MoYRa₂O₆ in Fm3̄m, +1.5% biaxial strain in the (001) plane by r2SCAN => density of states within about 0.2 eV of the Fermi level 0.410 states/eV per atom, energy relative to the unstrained cell 6.399 meV/atom, mean in-plane stress, positive in tension 4.298 GPa
Pd₂Mn in C2/m by r2SCAN (remark: not the ground state) => lowest optical phonon at the zone centre (negative if imaginary) 97.07 cm⁻¹
L11 CuPt in R3̄m by PET-OMAD-S (machine-learned potential) => volume 13.4 Å³/atom
SnZnAs₂ in R3m by vdW-DF-C09 => volume 25.5 Å³/atom [experiment: SnZnAs2 (I-42d): volume = 25.04 Å³/atom (diffraction)]
ZrIrRhNi in Pmmm by SevenNet-l3i5 (machine-learned potential) => shear modulus (Hill average) 62.32 GPa, Young's modulus (Hill average) 168.6 GPa, Poisson's ratio (Hill average) 0.353, longitudinal speed of sound in a polycrystal 4.741 km/s, transverse speed of sound in a polycrystal 2.261 km/s, elastic Debye temperature 305.9 K
SnGeBi₂Te₅ in R3m by rev-vdW-DF2 (remark: doubtful: the gap is so narrow that the bands may be inverted) => electron effective mass 0.19 m_e
Ca₃SrTe₂S₂ in Cmmm, -0.75% biaxial strain in the (001) plane by r2SCAN (remark: without LO-TO splitting) => highest zone-center phonon 267 cm-1
BeCd4S5 in I-4, at 0.5 GPa by HSE06 => calculated band gap 2.62 eV